DFT results

LaRhS3 in Pnma
functional: r2SCAN
cell volume per atom: 19.6 A^3/atom

Mn1 O7 Sb1 Tb2 in Imma
functional: r²SCAN+U
cell volume per atom: 12.3 A^3/atom

In16 Nb15 O48 W1 in P1
functional: r²SCAN+rVV10
cell volume per atom: 16.7 A^3/atom

cubic perovskite strontium metasilicate
functional: HSE06
cell volume per atom: 9.7 A^3/atom
measured: SrSiO3 (C2/c): volume 14.87 Å³/atom (293 K, diffraction)

N5 Sc4 Zr1 in C2/m
functional: r2SCAN
cell volume per atom: 11.5 A^3/atom

Hg1 La2 O2 S2 in C2/m
functional: r2SCAN
cell volume per atom: 23.5 A^3/atom

Bi5 Nb4 O18 Rb1 in Cm
functional: r²SCAN+rVV10
cell volume per atom: 13.8 A^3/atom

cerium(III) telluride (Ce2Te3) in Pnma
functional: r2SCAN
cell volume per atom: 33.9 A^3/atom

Ge3 Pd1 Sr1 in I4mm
functional: r²SCAN+rVV10
cell volume per atom: 20.4 A^3/atom

Pb3 Zr5 in P6_3/mcm
functional: PBEsol
cell volume per atom: 22.9 A^3/atom
measured: volume 23.04 Å³/atom (diffraction)

As1 Au1 Te1 in C2/m
functional: r²SCAN+rVV10
cell volume per atom: 28.1 A^3/atom

realgar (tetraarsenic tetrasulfide) in P2_1/c
functional: r²SCAN+rVV10
cell volume per atom: 25.0 A^3/atom
measured: volume 25.06 Å³/atom (diffraction)

Ag1 In1 S5 Zn3 in C222_1
functional: r²SCAN+rVV10
cell volume per atom: 21.1 A^3/atom

CeMo2Si2C in P4/mmm
functional: r2SCAN
cell volume per atom: 15.9 A^3/atom

PrCoAl4 in Pmma
functional: r2SCAN
cell volume per atom: 17.7 A^3/atom

Ag2 Be1 S4 Sn1 in I-4
functional: r2SCAN
cell volume per atom: 21.2 A^3/atom

Rb2Cd2TeO6 in C2/m
functional: r2SCAN
cell volume per atom: 16.7 A^3/atom

O12 Pu6 Ta1 in R-3
functional: r2SCAN
cell volume per atom: 14.7 A^3/atom

B2 Ir5 Mg2 Ti1 in P4/mbm
functional: r2SCAN
cell volume per atom: 13.2 A^3/atom

Ce3Zr5O16 in C222
functional: r²SCANh
cell volume per atom: 12.1 A^3/atom

O19 Sr8 V6 in Amm2
functional: r2SCAN
cell volume per atom: 12.7 A^3/atom

CuSn2As3 in Cc
functional: r2SCAN
cell volume per atom: 25.6 A^3/atom

Al7 Cu1 O48 W12 in P1
functional: r2SCAN
cell volume per atom: 15.3 A^3/atom

Cu9 Ga2 Y1 in I4_1/amd
functional: r2SCAN
cell volume per atom: 13.6 A^3/atom